Computed values

Compound & Symmetry & Case & Functional & Remark & Result & observed \\
\hline
Ti3AlN4 & P-43m & neutral N vacancy, 32-atom cell & r2SCAN & - & average DOS within approximately ±0.4 eV of the Fermi level 0.512 states/eV per atom & - \\
(010)-oriented monoclinic indium hafnium oxide In$_{2}$Hf$_{2}$O$_{7}$ surface & C2/m & 13.5 Å film & PBE & doubtful: it includes the strain energy of another functional's geometry & E$_{surf}$ 0.86 J/m^2 & - \\
(110)-oriented tetragonal beryllium zinc oxide BeZnO$_{2}$ surface & I$\bar{4}$2d & 9.1 Å film & PBEsol & doubtful: it includes the strain energy of another functional's geometry & E$_{surf}$ 1.55 J/m^2 & - \\
tetragonal Y-V-Al compound YVAl$_{6}$ & I4mm & - & PET-OMat-S (machine-learned potential) & - & cell volume per atom 17.2 Å³ per atom & - \\
BP & P63/mmc & sheet, 1 layer & r2SCAN & - & electron affinity (EA) 4.18 eV & - \\
trigonal B$_{5}$AlSb$_{6}$ & P3m1 & - & PBEsol & - & cell length a 7.517 Å; c-axis length 18.98 Å & - \\
(110)-oriented half-Heusler SnAuY surface & - & 4.7 Å film & r2SCAN & - & electron affinity (EA) 3.46 eV & - \\
monoclinic zirconium tin sulfide ZrSnS$_{4}$ & P2/m & 2D sheet, 2 layers & LDA & - & energy of cleavage 0.28 J/m^2 & - \\
CoF2 & P42/mnm & neutral Li interstitial, under -1.6% of biaxial strain in the (001) plane, 24-atom cell, F-rich & r2SCAN & doubtful: it includes the strain energy of another functional's geometry & defect formation energy -0.54 eV & - \\
(010)-oriented monoclinic SnGe$_{2}$SeTe$_{2}$ surface & Cm & 6.3 Å film & r2SCAN & - & theoretical smallest valence-to-conduction band gap at the same k-point 0.745 eV & - \\
(100)-oriented tetragonal HfSiO$_{4}$ surface & P$\bar{4}$2$_{1}$m & 9.0 Å film & PBEsol & - & E$_{surf}$ 0.62 J/m^2 & - \\
In6P3As2Sb & P3m1 & S substituting for As (site 2 of 2), 1 in 6 & PBEsol & doubtful & ΔE$_{sub}$ -0.19 eV & - \\
ε-GaTe & - & 2D sheet, 2 layers & HSE06 & - & theoretical smallest valence-to-conduction band gap at the same k-point 1.901 eV & GaTe (P63/mmc): smallest direct gap = 1.45 eV (film, optical transmission) \\
trigonal titanium niobium aluminum carbide TiNbAlC & P$\bar{3}$m1 & substitutional vanadium impurity at the niobium site, 25% V & PBE & - & average DOS within approximately ±0.4 eV of the Fermi level 0.380 states/eV per atom & - \\
cubic tantalum cobalt nitride Ta$_{4}$Co$_{2}$N & Fd$\bar{3}$m & - & r2SCAN & - & average DOS within approximately ±0.4 eV of the Fermi level 0.613 states/eV per atom; degree of spin polarisation around E$_{F}$ -28.66 %; maximum site-projected spin moment 1.352 μ_B & - \\
orthorhombic magnesium copper phosphide MgCuP & Pnma & - & r2SCAN & - & cell length a 6.484 Å; length of lattice vector b 3.818 Å; c-axis length 7.091 Å & a = 6.532, b = 3.835, c = 7.17 Å (X-ray diffraction, on the paper's own axes) \\
orthorhombic molybdenum cobalt boride Mo$_{3}$CoB$_{3}$ & Cmcm & - & PW91 & - & average DOS within approximately ±0.4 eV of the Fermi level 0.472 states/eV per atom & - \\
orthorhombic yttrium scandium nitride YSc$_{2}$N$_{3}$ & Cmcm & - & MACE-MPA-0 (machine-learned potential) & - & enthalpy of formation -1.83 eV/atom & - \\
(100)-oriented monoclinic ordered Sn$_{0.25}$Si$_{0.75}$ surface & P2/m & 22.8 Å film, hydrogen-capped & r2SCAN & - & distance between the slab's top and bottom atomic planes, not counting H 21.93 Å; shortest distance between non-H atoms 2.319 Å & - \\
Bi2Sb2Te3Se3 & Pm & - & PBE0 & doubtful: it includes the strain energy of another functional's geometry & energy relative to the composition-weighted average of BiSbTe$_{3}$ and BiSbSe$_{3}$ in their R3m forms 19.72 meV per atom & - \\
orthorhombic rhodium iridium oxide RhIr$_{3}$O$_{8}$ & Cmmm & substitutional nitrogen impurity at the oxygen site (site 2 of 3), 1 in 16 & MACE-MPA-0 (machine-learned potential) & - & ΔE$_{sub}$ 2.76 eV & - \\
trigonal Mo$_{3}$WS$_{4}$Se$_{4}$ & P3m1 & substitutional arsenic impurity at the sulfur site (site 2 of 4), 25% As & PBE+D3(BJ) & doubtful & total magnetization of the cell 0.428 μ_B; maximum site-projected spin moment 0.210 μ_B & - \\
trigonal MoTaS$_{2}$Se$_{2}$ & P3m1 & substitutional phosphorus impurity at the sulfur site (next to 3 Ta), 1 in 8 & PBE+D3(BJ) & - & ΔE$_{sub}$ 2.00 eV & - \\
rhombohedral BiSbSe$_{2}$Te & R3m & - & PBE+D3(BJ) & - & lowest Γ-point phonon frequency excluding acoustic modes (imaginary reported as negative) 50.09 cm⁻¹ & - \\